DFT results

Hg2Zn3Se5 (Cm) | B3LYP+SOC | calculated maximum gap around the Fermi energy 1.246 eV | calculated electronic gap between occupied and empty levels 1.246 eV
BaIn2O4 (P21/m), Ga substituting for In (site 1 of 2), 1 in 8 | r2SCAN+D4 | calculated maximum gap around the Fermi energy 2.807 eV | calculated electronic gap between occupied and empty levels 2.807 eV; vs experiment: undoped BaIn2O4 (monoclinic, P21/c): band gap = 2.8 eV (powder, diffuse reflectance)
rhombohedral Cd1 Hg1 Te4 Zn2 (#160), boron-on-zinc substitution (site 2 of 2), on 1 of 8 sublattice sites | HSE | calculated maximum gap around the Fermi energy 0.482 eV | calculated electronic gap between occupied and empty levels 0.000 eV
InK3P2 (C2/c) | HSE | calculated maximum gap around the Fermi energy 1.505 eV | calculated electronic gap between occupied and empty levels 1.505 eV
MoO4Sr (C2/c), Au_Mo defect, 1 out of 4 | DD-RSH-CAM | calculated maximum gap around the Fermi energy 3.186 eV | calculated electronic gap between occupied and empty levels 3.186 eV | total magnetization of the cell 3 μB | largest local spin magnetic moment μ_spin 0.767 μB
beta-BaO14P4V2, Cd_V defect, 1 out of 4 | r²SCAN | calculated maximum gap around the Fermi energy 1.538 eV | calculated electronic gap between occupied and empty levels 0.096 eV
B2BaFe2O7 (R32) | HISS (remark: not the ground state) | calculated maximum gap around the Fermi energy 4.848 eV | calculated electronic gap between occupied and empty levels 4.848 eV | largest local spin magnetic moment μ_spin 4.036 μB
O3V (C2/m), P_O defect (site 3 of 6), 8.33% P-doped | HSE12s | calculated maximum gap around the Fermi energy 1.275 eV | calculated electronic gap between occupied and empty levels 1.275 eV | total magnetization of the cell 3 μB | largest local spin magnetic moment μ_spin 1.498 μB
Cl6SnSrTl2 (R3), Br_Cl defect (site 2 of 2), 1 out of 18 | LDA | calculated maximum gap around the Fermi energy 3.227 eV | calculated electronic gap between occupied and empty levels 3.227 eV
rhombohedral KNbO3 (R3m) | HSE | calculated maximum gap around the Fermi energy 3.688 eV | calculated electronic gap between occupied and empty levels 3.688 eV
InN6Sc4Y (P3m1), Va_N^× defect (site 6 of 6), 36-atom supercell | GGA-PBEsol (remark: doubtful) | calculated maximum gap around the Fermi energy 0.247 eV
CN4Si2 (Aea2) | GGA-PBEsol | calculated maximum gap around the Fermi energy 4.288 eV | calculated electronic gap between occupied and empty levels 4.288 eV
B4FeO7 (Cmcm), Al_B defect (site 2 of 2), 1 out of 16 | HSE (remark: doubtful) | calculated maximum gap around the Fermi energy 3.820 eV
ilmenite-type LiNbO3 (R-3), Co_Li defect, 12.5% Co-doped | r²SCAN | calculated maximum gap around the Fermi energy 1.917 eV | calculated electronic gap between occupied and empty levels 0.841 eV; vs experiment: undoped LiNbO3 (trigonal, R3c): band gap = 4.0 eV
Mg3Cd3S2Te4 (P1), neutral Mg vacancy (site 3 of 3), 36-atom cell | HSE (remark: doubtful: the run may have ended in a false, metastable or unconverged electronic or spin state) | calculated maximum gap around the Fermi energy 1.578 eV | calculated electronic gap between occupied and empty levels 0.265 eV
Sr3Ca15Bi2Te16 (P1), far pair | HSE | calculated maximum gap around the Fermi energy 1.036 eV | calculated electronic gap between occupied and empty levels 0.440 eV | total magnetization of the cell 2 μB | largest local spin magnetic moment μ_spin 0.468 μB
Zn4SSe3 (P-43m), Cl substituting for S, 1 in 4 | vdW-DF | calculated maximum gap around the Fermi energy 1.666 eV | calculated electronic gap between occupied and empty levels 0.000 eV
O4Pb3 (Pbam) | HSE | calculated maximum gap around the Fermi energy 1.899 eV | calculated electronic gap between occupied and empty levels 1.899 eV; vs experiment: O4Pb3 (red lead, P42/mbc): band gap = 2.25 eV
MgAl2O4 spinel (Fd-3m), Cu substituting for Al, 1 in 16 | mBJ | calculated maximum gap around the Fermi energy 4.306 eV | calculated electronic gap between occupied and empty levels 2.734 eV
In3Al2P4Sb (Cm), neutral In vacancy (site 3 of 3), 30-atom cell | WC (remark: doubtful) | calculated maximum gap around the Fermi energy 0.394 eV
MgO6Zn5 (Pm), Ga_Zn defect (site 3 of 5), 1 out of 10 | r²SCAN | calculated maximum gap around the Fermi energy 1.350 eV | calculated electronic gap between occupied and empty levels 0.000 eV
ordered Cd0.375Zn0.625S0.625Se0.375 (Pm), Mg_Zn defect (site 3 of 5), 1 out of 10 | HSE | calculated maximum gap around the Fermi energy 2.136 eV | calculated electronic gap between occupied and empty levels 2.136 eV
ordered InTe0.25Se0.375S0.375, As_Se defect (site 3 of 3) in a sheet, 1 out of 6 | r²SCAN | calculated maximum gap around the Fermi energy 1.540 eV | calculated electronic gap between occupied and empty levels 0.000 eV
MgZn3Se2Te2 (Cm) | LDA | calculated maximum gap around the Fermi energy 0.321 eV | calculated electronic gap between occupied and empty levels 0.321 eV